monoclinic NaTlAg2F6 (P2_1/c) was studied in r2SCAN+rVV10, where its magnetic moment per atom equals 0.0 μ_B/atom.
Hg (Im-3m) was studied in r²SCAN, where its mean atomic volume equals 27 A^3/atom. When Hg (P21/c) is measured, the volume is 45.13 Å³/atom (diffraction).
Sr2CrF6 (I4/mmm) was studied in r2SCAN+U, where its mean atomic volume equals 15 A^3/atom.
NbI4 (Cmc21) was studied in r2SCAN+D4, where its ΔE for release of solid I equals 0.35 eV per I atom.
Within r²SCAN, monoclinic DySI (P2_1/c) is found to have a ρ of 6.27 g cm⁻³ and a decomposition energy (negative if stable) of 77 meV atom⁻¹. In the lab, DySI (hexagonal) shows a density of 5.23 g/cm³ (X-ray density).
Within PBE, La3Au4Ge4 (Immm) (no spin) is found to have a formation energy of -0.7 eV atom⁻¹.
hexagonal Sr3CoO5 (P6_3mc) was studied in r2SCAN+U, where its magnetic moment per atom equals 0.0 μ_B/atom.
MnNiAs (F-43m) (double counting: fixed, kelvin: 600) was studied in PBEsol+DMFT at 600 K with a fixed double counting, paramagnetic, where its band gap of the paramagnetic state from DMFT equals 0.0 eV, its largest dynamically screened local magnetic moment along a single axis in the paramagnetic phase (DMFT) equals 3.7 Bohr magnetons and its maximum DMFT instantaneous local moment √⟨m_z²⟩ equals 3.83 Bohr magnetons.